DFT-PBEsol gives AgCuFr₂S₄Ti (space group No. 21) (under uniaxial strain of +2% in the [010] direction) an atomic volume of 26.3 A^3/atom.
rVV10 gives Cl₂HgO₂Sn₂ (space group No. 12) a wavenumber of the lowest-lying optical phonon at the Brillouin zone centre (negative if imaginary) of 42.17 cm^-1.
HSEsol predicts that AlF₆Sr (space group No. 225) has a theoretical E_gap of 0.00 eV.
DFT-PBEsol predicts that chalcopyrite MgSiN2 (space group I-42d) has a wavenumber of the lowest-lying optical phonon at the Brillouin zone centre (negative if imaginary) of 289.9 cm^-1, a one-third of the trace of the high-frequency dielectric tensor of 4.522, a static refractive index n(0) averaged over directions of 2.127 and an extraordinary minus ordinary refractive index of 0.074.
Experimentally, GdRbO2 (R-3m) has a volume of 17.79 Å³/atom (diffraction). DFT-HSE06 predicts that GdRbO2 (space group R-3m) has an atomic volume of 20.4 A^3/atom.
HISS gives As₂BiLu₃ (space group No. 164) a D(E) averaged from about 0.2 eV below to about 0.2 eV above EF of 0.123 states/eV per atom.
SevenNet-l3i5+D3(BJ) (machine-learned potential) gives CaCdF₆Rb₂ (space group No. 225) an isotropic shear modulus μ (Hill approximation) of 26.02 GPa, a VRH-averaged elastic modulus E of 66.99 GPa, a stiffness matrix element C11 of 106.0 GPa, a stiffness matrix element C12 of 25.76 GPa, a stiffness matrix element C44 of 19.33 GPa and a Hill-averaged Poisson ratio of 0.287.
WC gives BeCu₂PbSe₄ (space group No. 121) (remark: doubtful: it includes the strain energy of another functional's geometry) an E_f of -0.32 eV/atom.
DFT (LDA) gives AlGe (space group No. 2) a theoretical E_gap of 0.00 eV.
DFT-HSE06 predicts that Au₂BaS₂Se₂Sn (space group No. 5) has a theoretical E_gap of 1.30 eV.
PET-OMat-S (machine-learned potential) gives AuBaSiZn₂ (space group No. 107) a bulk elastic modulus of 58 GPa.
HSE06+D3(BJ) predicts that AsGaGeS (space group No. 156) (remark: doubtful: it includes the strain energy of another functional's geometry) has an E_f of -0.40 eV/atom.